| compound | symmetry | theory | result | experiment |
|---|---|---|---|---|
| Ti3Rh5 | Pbam | MACE-MPA-0 (machine-learned potential) | volume 14.6 Å³/atom | volume = 14.24 Å³/atom (diffraction) |
| InScN2 | I-42d | DFT-PBEsol | hole mass (harmonic mean over directions) 1.624 m_e; energy relative to the P3m1 structure 26.17 meV/atom | - |